Within GGA-PBEsol, ordered InP₀.₅As₀.₅ (space group P2₁/m) is found to have a formation energy of -0.1 eV/atom.
BaGe₂Si₂ (space group P-3m1) was studied in LDA, where its formation energy equals -0.2 eV/atom.
In5AlAs6 (space group P-4m2) was studied in r²SCAN, where its volume equals 27 Å³/atom.
Within r²SCAN+rVV10, FeLu₂KSe₆ (space group R-3) is found to have a density of states within about 0.2 eV of the Fermi level of 0.598 states/eV per atom, a spin polarisation near the Fermi level of 44.17 % and a largest spin moment on one atom of 3.484 μB.
ScGaN2 (space group Cm) (+1% uniaxial strain along [010]) was studied in GGA-PBEsol, where its calculated smallest direct gap equals 1.748 eV.
Within r²SCAN, Al₂BaC₂ (space group P-3m1) is found to have a density of 4.687 g/cm³, a mean distance to the nearest neighbour of 2.282 Å, a lattice constant a of 3.551 Å, a lattice constant c of 6.987 Å and a mean distance from the Ba site to its 18 nearest neighbours of 3.303 Å.
YLaRbKTe₄ (space group P2/m) was studied in MACE-MPA-0 (machine-learned potential), where its bulk modulus equals 23 GPa.
Within r²SCAN+rVV10, Zn₂BeMgO₄ (space group I-42m) is found to have an electron effective mass of 0.32 m_e.
Within SevenNet-l3i5 (machine-learned potential), Ni8Ga (space group I4/mmm) is found to have a bulk modulus of 188 GPa.
Hf₅Te (space group C2/m) was studied in GGA-PBEsol, where its density of states within about 0.2 eV of the Fermi level equals 0.965 states/eV per atom.
Within GGA-PBEsol, ordered Cd₀.₂₅Mg₀.₇₅O (space group Cmmm) (remark: doubtful) is found to have a hole mass (harmonic mean over directions) of 1.355 m_e.
SnAg₅ (space group R32) was studied in r²SCAN+SOC, where its formation energy equals 0.0 eV/atom.
When unstrained CaSnO3 (Pm-3m) is measured, the volume is 10.97 Å³/atom (diffraction). Within r²SCAN+D3(BJ)-ATM, post-perovskite calcium stannate (uniaxially strained by +1% along [100]) is found to have a volume of 12 Å³/atom.
potassium phosphide (space group P6₃/mmc) was studied in TM, where its formation energy equals -0.2 eV/atom.
Within rVV10, ordered Hf₀.₅Zr₀.₅STe (space group P-3m1) (+1.5% (0001) biaxial strain, out-of-plane dimension fixed) (remark: without LO-TO splitting) is found to have a highest zone-center phonon of 283 cm-1.
Y₂SSe₂ (space group Immm) was studied in PET-MAD-S 1.6+D3(BJ) (machine-learned potential), where its formation energy equals -2.3 eV/atom.
ordered AgTe₀.₅S₀.₅ (space group Cmc2₁) was studied in AM05, where its formation energy equals 0.1 eV/atom.
Within r²SCAN+rVV10, InGa6P7 (space group R3m) (-2% biaxial strain in the (0001) plane) is found to have a volume of 20 Å³/atom.
TiNiSi4 (space group P4/mmm) (-1.6% biaxial strain in the (100) plane) was studied in GGA-PBEsol, where its density of states within about 0.2 eV of the Fermi level equals 0.352 states/eV per atom, its Drude plasma energy (mean over directions) equals 4.112 eV, its resistivity times mean free path, ρλ (mean over directions) equals 15.50 10⁻¹⁶ Ω m², its energy relative to the unstrained cell equals 6.609 meV/atom and its mean in-plane stress, positive in tension equals -4.608 GPa.
Within HSE, Al₂RuY (space group Cmcm) is found to have a lowest optical phonon at the zone centre (negative if imaginary) of 78.23 cm⁻¹.
InZr₄MgC₂ (space group P-6m2) was studied in AM05, where its formation energy equals -0.7 eV/atom.
Within GGA-PBEsol, Y₄CdSe₇ (space group Cm) is found to have a density of 5.710 g/cm³, a mean distance to the nearest neighbour of 2.789 Å, a lattice constant a of 13.06 Å, a lattice constant b of 3.941 Å, a lattice constant c of 11.98 Å and a β of the conventional cell of 105.5 °.
In the lab, unstrained KTaO3 (Pm-3m) shows a highest zone-centre phonon of 543 cm⁻¹ (powder, 300 K, infrared reflectivity). cubic potassium tantalate (uniaxially strained by -1.2% along [001]) was studied in r²SCAN (remark: without LO-TO splitting), where its highest zone-center phonon equals 566 cm-1.
V2Pd (space group Fd-3m) was studied in HSE12+SOC, where its calculated band gap equals 0.0 eV.